First-principles data

When Mo2Se3Te (P3m1) (+1.6% biaxial strain in the (0001) plane) is calculated with HSE06@PBE, the computed E_gap is 1.04 eV. Experimentally, Mo2Se3Te (alloy, P63/mmc) has an optical gap of 1.42 eV (1 layer, photoluminescence peak). When a sheet of molybdenum diselenide is calculated with PBEsol, the minimum optical phonon frequency ω_min at the Γ point (imaginary modes negative) is 168.0 1/cm. We ran LDA on CrPtTe₄ (P2/m) and found that its density of states N(E) averaged over approximately EF ± 0.2 eV is 0.402 states/eV per atom, its spin polarization ratio near the Fermi energy is 19.71 % and its highest spin moment of any atom is 2.745 μ_B. We ran PET-OMAD-S (machine-learned potential) on Pt₂GeSi (Pmc2₁) (+3% [100]/[001] shear strain) and found that its strain energy is 2.096 meV per atom and its τ is 1.450 GPa. When HfSi₃O₈ (P3m1) is calculated with LDA, the conduction-band effective mass is 0.68 m₀. We ran PBE on BiFe₂AlO₆ (R3) (-1.5% biaxial strain parallel to (0001)) and found that its hole eff. mass (directional harmonic avg.) is 1.740 m₀, its highest spin moment of any atom is 3.457 μ_B, its strain energy is 4.618 meV per atom and its mean in-plane stress (negative in compression) is -4.403 GPa. We ran BLYP on CrNiTe₂ (R3m) (remark: doubtful) and found that its formation energy per atom is 0.03 eV atom⁻¹. We ran PBE on MgCuZn₄O₆ (P3m1) (keeping the MgCdZn₄O₆ lattice) and found that its net magnetization is 0.05 μB per atom. We ran PBE on Fe₂PdAs (I4̄) and found that its formation energy per atom is -0.08 eV atom⁻¹. When tetragonal bismuth oxyiodide is calculated with PBE+D3(BJ), the volumetric mass density is 8.005 g/cm3, the average nearest-neighbour interatomic distance is 2.692 Å, the cell length a is 4.002 Å, the unit-cell parameter c is 9.117 Å and the average of the 18 shortest interatomic distances from the I site is 3.872 Å. In the lab, it shows a density of 7.922 g/cm³ and a = 3.999, c = 9.167 Å (powder XRD). We ran PBEsol on Ag₂BiSbS₄ (C2/m) (keeping the Ag₂BiAsS₄ lattice) and found that its average nearest-neighbour interatomic distance is 2.673 Å and its average of the 6 shortest interatomic distances from the Sb site is 2.724 Å. We ran PBE on LaAgO2 (R-3m) and found that its computed direct gap Eg,dir is 3.145 eV. When Li₂BiNbO₆ (P4/m) (under 4 GPa pressure) is calculated with r2SCAN, the ΔV/V0 is -2.656 %. When NaIn₃ (Pm3̄m) is calculated with PET-MAD-S 1.6 (machine-learned potential), the average volume per atom is 25.1 Å³ per atom. We ran optB88-vdW on Sn5Si3 (Cm) and found that its computed E_gap is 0.00 eV. We ran PBE on Ni (Fm-3m) (-1% biaxial strain in the (111) plane) and found that its average volume per atom is 10.9 Å³ per atom. Experiment gives unstrained Ni (Fm-3m) a volume of 10.94 Å³/atom (diffraction). When a sheet of yttrium chloride (both in-plane lattice constants changed by +1.5%) is calculated with HSE06@PBE, the CBM depth below vacuum is 2.60 eV. We ran r2SCAN on titanium difluoride (Fm3̄m) and found that its average volume per atom is 11.3 Å³ per atom. In experiments on it, the volume is 11.42 Å³/atom (diffraction). When WMoS3Se (P3m1) (+1.5% biaxial strain in the (0001) plane) is calculated with PBE+D3(BJ), the minimum optical phonon frequency ω_min at the Γ point (imaginary modes negative) is 29.79 1/cm, the mean high-frequency relative permittivity is 12.79 and the zero-frequency electronic refractive index (directional average) is 3.577. When P2Se3 (P21/c) is calculated with PBE+D3(BJ), the average volume per atom is 24.6 Å³ per atom. When MgCu₃O₄ (Amm2) is calculated with PET-OMat-S (machine-learned potential), the average volume per atom is 12.4 Å³ per atom. When PtNiSi₂ (P4mm) is calculated with LDA, the formation energy per atom is -0.56 eV atom⁻¹. When MnFe₂Ru₂Ni₇ (Pmmm) is calculated with MACE-MPA-0 (machine-learned potential) (remark: without LO-TO splitting), the highest phonon wavenumber at q = 0 (without LO–TO splitting) is 256 1/cm. When TaSiC2 (P3m1) is calculated with MACE-MPA-0 (machine-learned potential), the formation energy per atom is -0.03 eV atom⁻¹. When hafnium oxide (P4₂/mnm) (keeping the WO₂ lattice) is calculated with PBEsol, the average nearest-neighbour interatomic distance is 1.988 Å and the average of the 6 shortest interatomic distances from the Hf site is 2.002 Å. We ran PET-OMat-S (machine-learned potential) on In₇P₅As₂ (Imm2) (Imm2 atomic arrangement with 43% mixed pairs) and found that its formation energy per atom is -0.23 eV atom⁻¹. When Co₃Ni₂Si₁₀ (Immm) (uniaxial strain ε = +2.4% along [100]) is calculated with PET-OMat-S (machine-learned potential), the strain energy is 3.616 meV per atom and the uniaxial stress (+ tensile, − compressive) is 3.842 GPa. When B2 iron rhodium (Pm3̄m) (-4.5% biaxial strain parallel to (001), zero out-of-plane strain) is calculated with PBEsol (remark: without LO-TO splitting), the highest phonon wavenumber at q = 0 (without LO–TO splitting) is 245 1/cm. We ran PBE on BAlSb₂ (P4̄m2) (uniaxial strain ε = -1.2% along [110]) and found that its avg. transverse strain εT is 0.368 %. We ran vdW-DF-cx on BiSbGa2Te6 (Pm) (-1.5% uniaxial strain along [010]) and found that its density of states N(E) averaged over approximately EF ± 0.2 eV is 0.357 states/eV per atom. We ran PET-OMAD-S (machine-learned potential) on nitratine (NaNO3) (R-3c) (+2.4% biaxial strain in the (0001) plane) and found that its strain energy is 2.694 meV per atom and its mean in-plane stress (negative in compression) is 1.422 GPa. When BaSrZr₂S₆ (P6̄m2) is calculated with SevenNet-0 (machine-learned potential), the formation energy per atom is -1.70 eV atom⁻¹.